DFT results

[r2SCAN0] ZnCo2O4 in I41/amd: computed widest gap near the Fermi level = 5.245 eV, computed gap between filled and empty levels = 5.245 eV; vs lab value: ZnCo2O4 (Fd-3m): band gap = 1.3 eV (film, x-ray photoemission and absorption with optical spectroscopy)